According to DFT-HSE06, Ag3CuAl4Ge4S16 (space group P-4) has a volume per atom of 22.4 A^3/atom.

According to r²SCAN+rVV10, Al2GeTe2 (space group P-3m1) has a volume per atom of 29.4 A^3/atom.

According to DFT-r2SCAN, Ag4ScSn3Te8 (space group R-3m) has a volume per atom of 28.9 A^3/atom.

At the r²SCAN+D4 level, Ge2AsTe3Cl (space group R-3m) shows a volume per atom of 27.2 A^3/atom.

At the DFT-r2SCAN level, TlCu3Al4O12 (space group Im-3) shows a volume per atom of 9.0 A^3/atom.

At the r²SCAN+rVV10 level, lead tin molybdenum telluride (Pb4Sn11MoTe16) (space group I4/mmm) shows a volume per atom of 32.0 A^3/atom.

At the DFT-HSE06 level, bismuth oxide (Bi4O7) (space group P-1) shows a volume per atom of 15.7 A^3/atom. In the lab, it shows a volume of 15.47 Å³/atom (diffraction).

According to DFT-r2SCAN, indium aluminum nitride (InAlN2) (space group Pna21) has a volume per atom of 12.7 A^3/atom.

According to r²SCAN+rVV10, NiAs-type VTe (space group P63/mmc) has a volume per atom of 22.5 A^3/atom. As measured, VTe (P63/mmc) has a volume of 20.61 Å³/atom (diffraction).

At the DFT-r2SCAN level, the Hf-Sn compound Hf5Sn3 (space group P63/mcm) shows a volume per atom of 21.8 A^3/atom. Measurements on it find a volume of 21.79 Å³/atom (diffraction).

According to HSE06+D3, SnSe (tin(II) selenide) (space group Cmcm) has a volume per atom of 24.9 A^3/atom. Experiment gives SnSe (Fm-3m) a volume of 27.27 Å³/atom (diffraction).

At the DFT-r2SCAN level, Zr30In5BBi18 (space group P-31m) shows a volume per atom of 22.9 A^3/atom.